Pt$_{3}$S$_{2}$Se$_{4}$ (space group C2/m, no. 12) by DFT-PBEsol → V/N 19.1 Å3/atom
O$_{5}$TaV (space group P2$_{1}$/m, no. 11) by PET-OMat-S+D3(BJ) (machine-learned potential) → V/N 12.1 Å3/atom [experiment: O5TaV (Pnma): volume = 16.19 Å³/atom (diffraction)]
L11 CuNi (space group R-3m) by DFT-PBEsol → V/N 10.8 Å3/atom
rock-salt SnTe by DFT-PBEsol → V/N 31.1 Å3/atom [experiment: volume = 31.55 Å³/atom (diffraction)]
Ge$_{3}$O$_{8}$Sn (space group C222, no. 21) by DFT-PBEsol → V/N 11.3 Å3/atom
HfZr (space group P$\bar{6}$m2, no. 187) by DFT-PBEsol → V/N 22.0 Å3/atom
BaSi$_{2}$ (space group P4$_{3}$32, no. 212) by r²SCAN+rVV10 → V/N 25.2 Å3/atom [experiment: BaSi2 (P-3m1): volume = 25.20 Å³/atom (diffraction)]
Cl$_{8}$HfTi (space group P2, no. 3) by optB88-vdW → V/N 25.1 Å3/atom
CdTe$_{2}$Zn (space group P3m1, no. 156) by PET-OMAD-S (machine-learned potential) → V/N 31.1 Å3/atom
AlAg (space group P4/mmm) by DFT-r2SCAN → V/N 16.4 Å3/atom [experiment: AlAg (R-3m): volume = 17.18 Å³/atom (diffraction)]
Cd$_{2}$Hg$_{2}$SeTe$_{3}$ (space group P3m1, no. 156) by PET-OMat-S (machine-learned potential) → V/N 35.1 Å3/atom
OZn (space group F$\bar{4}$3m, no. 216) by BLYP → V/N 12.8 Å3/atom [experiment: OZn (P63mc): volume = 11.90 Å³/atom (293 K, diffraction)]